Simulation summary

Lu5Si3 (space group P6_3/mcm, #193) | r2SCAN0 | volume 22 Å³/atom; vs lab value: volume = 22.35 Å³/atom (diffraction)
chalcopyrite As2CdSi (space group I-42d, #122) | BLYP | volume 26 Å³/atom
C15 ZrV2 (space group Fd-3m) | DFT-PBE | volume 17 Å³/atom; vs lab value: volume = 17.23 Å³/atom (diffraction)
B2 HfRu (space group Pm-3m, #221) | PET-OMat (a learned potential that was trained on PBE), at its own relaxed structure and not DFT's | volume 17 Å³/atom; vs lab value: volume = 16.90 Å³/atom (diffraction)
As2In2Sr (space group P6_3/mmc, #194) | r2SCAN+D3 | volume 28 Å³/atom
AsRb3S11Ta2 (space group Cc, #9) | optB86b-vdW | volume 26 Å³/atom; vs lab value: volume = 25.67 Å³/atom (100 K, diffraction)
tetragonal CuF3K (space group I4/mcm, #140) | r2SCAN+D3 | volume 13 Å³/atom; vs lab value: volume = 13.48 Å³/atom (diffraction)
NaCl-type HLi | BEEF-vdW | volume 8 Å³/atom; vs lab value: volume = 8.16 Å³/atom (diffraction)
CeRu2Si2 (space group I4/mmm, #139) | BLYP | volume 18 Å³/atom; vs lab value: volume = 17.15 Å³/atom (diffraction)
danburite (B2CaO8Si2) | DFT-PBEsol | volume 10 Å³/atom; vs lab value: volume = 10.46 Å³/atom (diffraction)
B3Ba5FO9 (space group Pnma, #62) | DFT-PBEsol | volume 16 Å³/atom; vs lab value: volume = 16.12 Å³/atom (293 K, diffraction)
zinc-blende BeSe (space group F-43m) | vdW-DF2 | volume 18 Å³/atom
C16 Zr2Ni (space group I4/mcm) | PBE+D3 | volume 18 Å³/atom; vs lab value: volume = 18.32 Å³/atom (diffraction)
spinel ZnGa2O4 (space group Fd-3m) | DFT (r2SCAN) | volume 10 Å³/atom
BFe14Y2 (space group P4_2/mnm, #136) | r2SCANh | volume 14 Å³/atom; vs lab value: volume = 13.54 Å³/atom (diffraction)
O21Pb4Se6V2 (space group Fdd2, #43) | DFT-PBE | volume 17 Å³/atom; vs lab value: volume = 15.07 Å³/atom (296 K, diffraction)